Simulation summary

Y₂O₂ICl in R3m, No. 160 / DFT-r2SCAN / density ρ 4.65 g cm⁻³ / energy relative to competing phases 48 meV/atom / cohesive energy of the solid 5.92 eV/atom
CsSb₄O₆I in P6/mmm, No. 191 / vdW-DF3-opt2 / density ρ 4.95 g cm⁻³
sodium bismuth fluoride in I4₁/amd, No. 141 / DFT-r2SCAN / atomic volume 14.3 A^3/atom
GdSeI in Pmmn, No. 59 / r2SCAN+rVV10 / maximum local magnetic moment 6.99 Bohr magnetons / magnetisation μ_0M 0.00 T / magnetic energy difference ΔE = E_other − E_FM (lowest-energy other order) -4 meV per magnetic atom
AcSe in Fm3̄m, No. 225, (100) face / DFT-PBE / work function φ 2.30 eV
K₂Tc₃Se₆ in C2/c, No. 15 / DFT-r2SCAN / atomic volume 24.6 A^3/atom
rubidium hexafluorobismuthate in R3̄, No. 148 / DFT-r2SCAN / magnetic moment per atom 0.00 μ_B/atom
YTeSe₄ in Cmc2₁, No. 36 / optB86b-vdW / density ρ 5.03 g cm⁻³ / energy relative to competing phases 161 meV/atom / N(E_F) 0.43 per eV per atom
Cs₇Li₂Si₂O₈ in P1̄, No. 2, (010) face / DFT-PBE / surface energy γ 0.08 J/m^2
NaNbN₂ in I4̄2d, No. 122 / DFT-r2SCAN / atomic volume 15.6 A^3/atom
CuZnS₂ in I4̄2d, No. 122, (110) face / DFT-r2SCAN / work function φ 6.04 eV
60 nm Ge with [P] = 2×10¹⁹ cm⁻³ on a background of [Ga] = 1×10¹⁶ cm⁻³ (anneal: 633 °C, 27 s) / r2SCAN solubilities by mass action, with pair-diffusion equations / electrically active impurity concentration at the surface 1.93 10¹⁹ cm⁻³
K₃Br₂Cl in I4/mmm, No. 139, interstitial hydrogen atom (Hᵢ) / the study of a defect (r2SCAN, against HSE06's band edges) / ΔH_f of the defect at E_F = E_VBM + E_g/2 in its most favorable growth limit 2.31 eV
NaLi3SiO4 in P1 / DFT-r2SCAN / density ρ 2.50 g cm⁻³ / energy relative to competing phases 37 meV/atom / cohesive energy of the solid 4.90 eV/atom
ZnBeO₂ in Pna2₁, No. 33 / DD-RSH-CAM / calculated E_g (DD-RSH-CAM) 6.55 eV
surface of H₂N–Si(NH)–Si–NH₂ dimers at a strain of +1% / Quantum ESPRESSO (PBE, equivalent core) / left-atom Si 2p core level shift 0.80 eV / Si 2p XPS shift of the right-hand atom 0.48 eV
KLaSiS4 in P21 / DFT-HSE06 / calculated direct gap E_g^dir 3.69 eV
ThSF₂ in P2₁/m, No. 11 / DFT-r2SCAN / calculated E_g 3.43 eV
B₂SeS in Cm, No. 8 / rev-vdW-DF2 / magnetic moment per atom 0.00 μ_B/atom
lithium orthoborate in P6₃/m, No. 176 / DFT-HSE06 / calculated direct gap E_g^dir 7.40 eV
Ag2SiSe3 in P1 / r2SCAN+rVV10 / density ρ 5.88 g cm⁻³ / energy relative to competing phases 21 meV/atom / cohesive energy of the solid 3.52 eV/atom
Gd₂Ni in R3̄m, No. 166 / DFT-r2SCAN / density ρ 7.77 g cm⁻³ / cohesive energy of the solid 4.34 eV/atom / N(E_F) 0.727 per eV per atom
Re₄Al₃Si₅ in Pmm2, No. 25 / DFT-r2SCAN / formation energy from the elements -0.41 eV/atom
3R-silver aluminate / DFT-HSE06 / calculated E_g 2.81 eV; vs measured: optical gap = 3.6 eV (powder, diffuse reflectance)